Formula & Space group & System & experiment & Method & Remark & Result \\
\hline
Mo3Al & Pm-3m & - & - & GGA-PBE & without LO-TO splitting & top optical phonon 328 cm-1 \\
intermetallic AuGa2 & Fm-3m, cubic & +1.2% uniaxial strain along [001] & - & CHGNet 0.3.0 (machine-learned potential) & without LO-TO splitting & top optical phonon 92 cm-1 \\
copper silver aluminum sulfide (CuAgAl2S4) & I-4, tetragonal & - & - & HSE03 & doubtful: it includes the strain energy of another functional's geometry & energy of mixing from CuAlS2 and AgAlS2 in the I-42d structure 12.90 meV/atom \\
GeSi3 & P3m1 & - & - & PET-OMAD-S (machine-learned potential) & - & bulk modulus 83 GPa \\
L12 Ag3In & - & - & volume 17.79 Å³/atom (diffraction) & GGA-PBEsol & - & volume 18 Å³/atom \\
BaAlGeH & P3m1, trigonal & +2% biaxial strain in the (0001) plane, other dimensions held & - & BLYP & doubtful & hole mass (harmonic mean over directions) 0.184 m_e \\
magnesium zinc oxide (Mg2ZnO3) & I4/mmm, tetragonal & +1.5% biaxial strain in the (001) plane & - & GGA-PBEsol & - & volume 10 Å³/atom \\
NaAsCO & R3m, rhombohedral & - & - & PBE0@PBE & - & calculated smallest direct gap 4.516 eV \\